{"compound": "Sr3HfTi2O9", "space_group": "P-3m1, no. 164", "system": "-3% isotropic strain within the (0001) plane", "method": "DFT-HSE06", "computed direct band gap [eV]": 4.029}
{"compound": "LiAuS", "space_group": "Fddd, no. 70", "system": "+2% isotropic strain within the (100) plane", "method": "DFT (LDA)", "computed energy band gap [eV]": 1.05}
{"compound": "Ta3AlC2 MAX phase", "system": "uniaxial [0001] strain of +2%, laterally clamped", "method": "DFT-r2SCAN", "near-Fermi-level density of states (DOS, window half-width ≈ 0.4 eV) [states/eV per atom]": 0.172, "strain energy E_s [meV per atom]": 6.197, "uniaxial stress (+ tensile, − compressive) [GPa]": 7.545}
{"compound": "1T-TiSe2", "system": "-0.75% isotropic strain within the (0001) plane", "method": "DFT (LDA)", "mean atomic volume [A^3/atom]": 19.9, "measured": "unstrained TiSe2 (P-3m1): volume = 21.60 Å³/atom (diffraction)"}
{"compound": "ZrTaC2", "space_group": "R-3m, no. 166", "system": "uniaxial strain ∥ [0001]: -2%", "method": "DFT-PBEsol", "a [Å]": 3.224, "c-axis lattice parameter [Å]": 15.48, "density [g/cm³]": 10.59, "mean NN distance [Å]": 2.246, "shortest center-to-vertex distance in the Ta coordination polyhedron [Å]": 2.226, "largest Ta–ligand distance in the first coordination shell [Å]": 2.226}
{"compound": "Au2Ge2Se5", "space_group": "P-3m1, no. 164", "method": "PET-OMat-S (machine-learned potential)", "lowest zone-center optical phonon frequency (negative if imaginary) [cm^-1]": -70.57}
{"compound": "ZrWO5", "space_group": "Pmn21, no. 31", "system": "+3.6% biaxial strain parallel to (010), zero out-of-plane strain", "method": "vdW-DF-cx", "computed energy band gap [eV]": 0.86}
{"compound": "CoP", "space_group": "Pnma", "method": "DFT-PBEsol", "mean atomic volume [A^3/atom]": 11.1, "measured": "volume = 11.66 Å³/atom (diffraction)"}